Calculated properties

formula, symmetry, system, experiment, theory, remark, result
NaSr2SiI, "P4mm, no. 99", "ε = +2% along [001], all other strain components zero", -, DFT-PBEsol, without LO-TO splitting, top optical phonon 251 cm⁻¹
iron monotelluride, "Cmme, no. 67", "(001) biaxial strain, ε = +2.4%", -, rev-vdW-DF2, -, net moment 0.00 μB per atom
lithium hexafluoromanganate(IV), "P-3m1, no. 164", "(0001) biaxial strain, ε = +2%", -, DFT-PBEsol, -, "largest spin moment on one atom 2.730 μB; energy relative to the unstrained cell 1.832 meV/atom; mean in-plane stress, positive in tension 2.115 GPa"
magnesium metasilicate, "R3c, no. 161", uniaxial strain ε = +1.5% along [0001], "unstrained MgSiO3 (enstatite, Pbca): band gap 8.8 eV (300 K, normal-incidence specular reflectance)", DFT-r2SCAN, -, calculated band gap 5.49 eV
Cu3IBr2, P-3m1, -, -, GFN1-xTB (tight binding), -, elastic constant C33 94.86 GPa; elastic constant C44 23.18 GPa
CoNiAl2, "P4/mmm, no. 123", under 8 GPa, -, MACE-MPA-0 (machine-learned potential), -, volume 11.3 Å³ per atom
fluorite-type lutetium dihydride, "Fm-3m, no. 225", "(001) biaxial strain, ε = -3%", unstrained LuH2 (Fm-3m): volume 10.62 Å³/atom (diffraction), PET-OMat-S (machine-learned potential), -, volume 10.2 Å³ per atom
CaMg2Bi2, "P-3m1, no. 164", -, -, GW (G0W0@PBE), -, calculated band gap 1.11 eV
NbCrN2, "P4/mmm, no. 123", uniaxial strain ε = -1.5% along [100], -, DFT (LDA), -, net moment 0.56 μB per atom
AsCl3, R-3, at 1 GPa, -, DFT (LDA), doubtful: it relaxed to a cell whose proportions differ from the given one's by over 8%, mean electron mass 0.89 electron masses
gallium(III) antimonide, "P4/nmm, no. 129", -, -, rev-vdW-DF2, doubtful, density of states within about 0.2 eV of the Fermi level 0.491 states/eV per atom; mean Fermi velocity 8.551 10⁵ m/s
NbWMoS6, "Cm, no. 8", "(100) biaxial strain, ε = +1%", -, optB86b-vdW, -, density of states within about 0.2 eV of the Fermi level 0.335 states/eV per atom
ScTi3N4, "Pm-3m, no. 221", -, -, DFT-PBE, -, density of states within about 0.2 eV of the Fermi level 0.388 states/eV per atom
Sn2GeSiO8, "Pmmm, no. 47", uniaxial strain ε = -0.8% along [100], -, DFT-PBE, -, lattice constant a 3.008 Å; lattice constant b 6.557 Å; lattice constant c 6.581 Å; density 5.964 g/cm³; mean distance to the nearest neighbour 1.939 Å; shortest distance from Si to its first shell of neighbours 1.885 Å
IrPd2NiGe2, P-4m2, -0.8% uniaxial strain along [001], -, DFT-PBE, -, volume 14.9 Å³ per atom
SiGe, "Pmma, no. 51", under 6 GPa, "Si0.5Ge0.5 (alloy, amorphous): optical gap 1.45 eV (film, hydrogenated a-Si,Ge:H, about 50 at.% Ge, glow discharge, Tauc plot)", GW (G0W0@PBEsol), -, calculated band gap 0.71 eV
tetragonal perovskite barium titanium oxide, -, "(110) biaxial strain, ε = -0.8%", unstrained BaTiO3 (P4mm): volume 12.86 Å³/atom (diffraction), PET-OMat-S+D3(BJ) (machine-learned potential), -, volume 12.9 Å³ per atom
YBa2Cu3O7, "Pmmm, no. 47", "(010) biaxial strain, ε = -1.5%", -, SevenNet-0 (machine-learned potential), -, "energy relative to the unstrained cell 3.161 meV/atom; mean in-plane stress, positive in tension -2.513 GPa"
RbAgCl2, "P4/mmm, no. 123", -, -, PET-OMat-S (machine-learned potential), -, energy of formation -1.20 eV per atom
Y6ScAlN8, C2/m, -, -, mBJ, -, hole mass (harmonic mean over directions) 0.465 m_e
La2S2Te, P-3m1, on the lattice of Nd2S2Te, -, HSEsol, -, calculated smallest direct gap 2.927 eV
Si3C2Ge, "P63mc, no. 186", -, -, DFT-r2SCAN, -, energy of formation 0.20 eV per atom
LiPtGaCl6, "P-31c, no. 163", -, -, DFT-r2SCAN, "doubtful: a missing or small moment may come from starting with too little spin, or none", calculated band gap 0.00 eV
AlGaO3, Cm, -, "AlGaO3 (alloy, R-3c): band gap 6.45 eV (film, XPS energy-loss onset)", DFT-r2SCAN, -, calculated smallest direct gap 4.179 eV